{"formula": "KMnHO", "sg": "Cmce", "xc": "r²SCAN+rVV10", "current spin polarization along the optimal direction [%]": 0.0, "maximum altermagnetic splitting ΔE_max [eV]": 0.00, "mean altermagnetic spin-splitting energy ⟨ΔE⟩ [eV]": 0.000, "energy by which the lowest altermagnetic ordering is favored over its best non-AM competitor [meV per magnetic atom]": -132.6}
{"formula": "monoclinic GaAlO3", "xc": "HSE", "calculated electronic band gap [eV]": 5.14, "experiment": "GaAlO3 (alloy, R-3c): band gap = 6.45 eV (film, XPS energy-loss onset)"}
{"formula": "TaWAl", "sg": "P3m1", "xc": "GGA-PBE", "net magnetization [Bohr magnetons per atom]": 0.00}
{"formula": "Mg2Ni3O5", "sg": "C2/m", "xc": "r²SCAN", "formation energy per atom [eV per atom]": -1.88}
{"formula": "Cs2PdBr4", "sg": "I4/mmm", "xc": "HSE", "calculated electronic band gap [eV]": 2.90}
{"formula": "Sr2AuAs", "sg": "Fm-3m", "xc": "r²SCAN", "mean atomic volume [Å³/atom]": 27.5}
{"formula": "ZrNbP", "sg": "P6_3mc", "xc": "r²SCAN", "mean atomic volume [Å³/atom]": 19.1, "experiment": "ZrNbP (Pnma): volume = 17.08 Å³/atom (diffraction)"}
{"formula": "PaOCl3", "sg": "C2/m", "xc": "r²SCAN+rVV10", "ρ_calc [g/cm^3]": 4.61, "formation energy with respect to competing phases [meV per atom]": -42, "cohesive energy of the solid [eV per atom]": 5.41}
{"formula": "SrV2B6", "sg": "Immm", "xc": "r²SCAN", "formation energy per atom [eV per atom]": -0.57}
{"formula": "W2Al", "sg": "P-3m1", "case": "no spin", "xc": "GGA-PBE", "mean atomic volume [Å³/atom]": 15.7}
{"formula": "MgV4O5", "sg": "R3m", "xc": "r²SCAN+U", "net magnetization [Bohr magnetons per atom]": 0.00}
{"formula": "Bi2Fe2Mo2O13", "sg": "P312", "xc": "the learned potential PET-OMATPES, at its own relaxed structure and not DFT's", "volume after relaxation with a machine learning potential [Å³/atom]": 15.20, "formation energy ΔE_f with structures relaxed and evaluated by a machine-learned interatomic potential [eV per atom]": -1.660, "ΔE_MLIP vs. competing phases (all phases MLIP-relaxed) [meV per atom]": 11}
{"formula": "BaP2N4", "sg": "I-4m2", "xc": "DD-r²SCANH with spin-orbit coupling", "E_g^dir − E_g (DD-r2SCANH) [eV]": 0.00}
{"formula": "BiHgF5", "sg": "P3m1", "xc": "r²SCAN", "formation energy per atom [eV per atom]": -2.08}
{"formula": "RbCrCl3", "sg": "C2/c", "xc": "r²SCAN+rVV10", "ρ_calc [g/cm^3]": 3.15, "formation energy with respect to competing phases [meV per atom]": 17, "cohesive energy of the solid [eV per atom]": 3.54}
{"formula": "P", "sg": "R-3m", "xc": "optB86b-vdW", "mean atomic volume [Å³/atom]": 17.0, "experiment": "P (Cmce): volume = 19.03 Å³/atom (293 K, diffraction)"}
{"formula": "LiMgIr2As", "sg": "Cc", "xc": "r²SCAN", "mean atomic volume [Å³/atom]": 17.5}
{"formula": "ordered MoMn2Ga0.5Al0.5", "sg": "R-3m", "xc": "r²SCAN with spin-orbit coupling in second variation", "magnetic anisotropy energy density K calculated with the r²SCAN functional [MJ/m³]": -0.02, "MCA energy per magnetic site at the r²SCAN level [meV]": -0.002, "orbital moment m_L of the most magnetic atom calculated with r²SCAN [μ_B]": 0.007}
{"formula": "Sr2LuTaO6", "sg": "Fm-3m", "xc": "r²SCAN", "G [GPa]": 88, "tensile modulus [GPa]": 223}
{"formula": "Li10Cu2BN5", "sg": "R-3m", "xc": "r²SCAN, harmonic", "lowest zone-center optical phonon frequency from r2SCAN (imaginary modes shown as negative) [cm-1]": 74, "r2SCAN maximum zone-center phonon frequency without the nonanalytic correction [cm-1]": 1735, "lowest r2SCAN vibrational frequency among modes that double the unit cell (negative for an imaginary mode) [cm-1]": -77, "maximum phonon energy ħω_max (r²SCAN) [cm-1]": 1743}
{"formula": "AgPN2", "sg": "I-42d", "xc": "HSEsol", "calculated E_g (direct) [eV]": 4.22, "ρ_calc [g/cm^3]": 6.45, "formation energy with respect to competing phases [meV per atom]": 111}
{"formula": "LiMgPO4", "sg": "Pnma", "xc": "r²SCAN", "ρ_calc [g/cm^3]": 3.01, "formation energy with respect to competing phases [meV per atom]": -19, "cohesive energy of the solid [eV per atom]": 5.35}
{"formula": "Hf3AuN", "sg": "Pm-3m", "xc": "GGA-PBE", "formation energy per atom [eV per atom]": -0.91}
{"formula": "Ta2Co2In", "sg": "P4/mbm", "xc": "r²SCAN", "bulk modulus B [GPa]": 190}
{"formula": "FeCrO3", "sg": "P2_1/c", "xc": "r²SCAN+U", "largest atomic magnetic moment [μ_B]": 3.88, "saturation magnetisation μ_0M_s [T]": 0.00, "ferromagnetic stabilization energy relative to the lowest competing magnetic order [meV per magnetic atom]": -134}
{"formula": "AgBiP2Se6", "sg": "R-3", "xc": "r²SCAN+D4", "formation energy per atom [eV per atom]": -0.24}
{"formula": "CdCoMnSe4", "sg": "Imma", "xc": "r²SCAN", "formation energy per atom [eV per atom]": -0.55}
{"formula": "NbO", "sg": "P-62m", "xc": "GGA-PBE", "ρ_calc [g/cm^3]": 7.60, "formation energy with respect to competing phases [meV per atom]": 424, "cohesive energy of the solid [eV per atom]": 6.65, "density of states at the Fermi level [per eV per atom]": 0.83, "experiment": "NbO (Pm-3m): density = 7.3 g/cm³ (X-ray), cohesive energy = 7.3 eV per atom (heat of atomization of crystalline solid)"}
{"formula": "LaMnGe3", "sg": "Pm-3m", "xc": "GGA-PBE", "mean atomic volume [Å³/atom]": 20.9}
{"formula": "TmPaTc2", "sg": "Fm-3m", "xc": "r²SCAN", "ρ_calc [g/cm^3]": 12.70, "formation energy with respect to competing phases [meV per atom]": 28, "density of states at the Fermi level [per eV per atom]": 0.67}
{"formula": "LiNiCrF6", "sg": "P4_2nm", "xc": "r²SCAN", "net magnetization [Bohr magnetons per atom]": 0.11}
{"formula": "Ti2FeNi", "sg": "Fm-3m", "xc": "r²SCAN", "relative volume expansion due to spin polarization [%]": 2.64, "magnetic deformation proxy [%]": 0.51}